Computed values

r²SCAN, harmonic gives Al2Te4O11 in No. 14 a min. optical phonon freq. at Γ (DFT-r2SCAN, neg. if imag.) of -38 cm⁻¹, a r2SCAN wavenumber of the highest optical mode at Γ excluding the non-analytical term of 842 cm⁻¹, an ω_min at cell-doubling q-points (r2SCAN, negative if imaginary) of -39 cm⁻¹, a r²SCAN minimum phonon frequency (negative if imaginary, otherwise set to 0) of -39 cm⁻¹ and a highest frequency in the r²SCAN phonon dispersion of 860 cm⁻¹.

r²SCAN, Reuss's bound at 300 K gives MgSr2RaSi2O8 in No. 164 a bulk modulus in the Reuss approximation at T = 300 K from the r2SCAN meta-GGA of 102.7 GPa.

r²SCAN predicts that Pd3Zn10 in Cm has a hyperbolic bandwidth of 0.00 eV, a C* (CIE L*C*h) of 1, a L* value of 83, a CIELAB a* of 1, a CIELAB b* of 0.0 and a lowest principal plasma energy of 4.66 eV.

r²SCAN+rVV10 predicts that indium(III) arsenide in No. 58 has an atomic volume of 28.1 A^3/atom. When InAs (F-43m) is measured, the volume is 27.79 Å³/atom (diffraction).

r²SCAN gives NbTiN2 in No. 123 a computed band gap of 0.00 eV.

r²SCAN gives Ta2Ba3O8 in No. 166 an E_form of -3.23 eV/atom.

r²SCAN+rVV10 gives the (31-1) surface of Cu2CdSnTe2Se2 in C2 (remark: may be polar) a surface energy per unit area of 0.51 J m⁻².

r²SCAN gives MgAg2GeTe4 in No. 121 a G of 14 GPa and a Young's modulus of elasticity of 37 GPa.

r²SCAN+rVV10 gives OsSbTe in No. 14 a κ_L along a at 300 K (BTE, r2SCAN) of 22.43 W/m-K, a lattice thermal conductivity along the b axis at 300 K (BTE, r2SCAN) of 21.98 W/m-K, a κ_ph ∥ c (300 K, BTE, r2SCAN) of 22.52 W/m-K, a phonon mean-free-path at a normalised accumulated thermal conductivity of 0.5 at 300 K (Peierls–Boltzmann equation, r²SCAN) of 90.2 nm, a κ_L (avg., isotopically pure, 300 K, r2SCAN-BTE) of 23.34 W/m-K and a proportion of heat-carrying phonon scattering due to four-phonon interactions in an r2SCAN BTE calculation at 300 K of 3.3 %.

r²SCAN+rVV10 gives Pb5ZrTi4O15 in Cmm2 a magnetic moment per atom of 0.00 μ_B/atom.

a model fitted to full electron-phonon transport (PBEsol, on bands fitted to HSE06's, with spin-orbit coupling) predicts that Zn4OS3 in No. 215 has a maximum p-type power factor (direction-averaged, from a model fitted to full matrix elements) of 12 μW/(cm K²).

r²SCAN+U predicts that MnMg14CaO16 in No. 123 has a magnetic moment per atom of 0.00 μ_B/atom.